First-principles data

1. Rb-Mn-Bi compound RbMnBi [P4/nmm, #129]: PBE magnetic moment per atom 0.00 μ_B/atom
2. silver gallium ditelluride (AgGaTe2) [Ama2, #40]: PBEsol atomic volume 30.0 Å³/atom [measured: AgGaTe2 (I-42d): volume 29.51 Å³/atom (diffraction)]